Computed values

crystal, symmetry, case, method, result, observed
cadmium telluride (CdTe), -, (001) plane strained biaxially by -2%, Stillinger-Weber (force field), strain energy Es 4.147 meV atom⁻¹; average in-plane stress (σxx + σyy)/2 (tensile > 0) -0.983 GPa, -
ordered Ga0.75Al0.25P, R3m, in the Ga3AlAs4 lattice, LDA, calculated Eg (direct) 1.070 eV, -
ScAlN2, P4/mmm, -, LDA, calculated Eg (direct) 0.555 eV, -
α-germanium monotelluride, R3m, "ε_biax = +2% in the (0001) plane, all other strains zero", PBEsol, strain energy Es 7.840 meV atom⁻¹; average in-plane stress (σxx + σyy)/2 (tensile > 0) 2.269 GPa, -
NiAs-type PtSn, -, (0001) plane strained biaxially by -3.6%, PBEsol, strain perpendicular to the (0001) plane 2.968 %, -
copper vanadium selenide (Cu3VSe4), I-43m, -, r2SCAN, formation energy from the elements -0.06 eV atom⁻¹, -
L12 TiZn3, -, -, PW91, "near-Fermi-level density of states (DOS, window half-width ≈ 0.2 eV) 0.793 states/eV per atom; Fermi-surface average of vF 3.560 10⁵ m/s", -
rock-salt niobium monocarbide, Fm-3m, -, rev-vdW-DF2, cell volume per atom 11.3 Å^3/atom, volume = 11.16 Å³/atom (diffraction)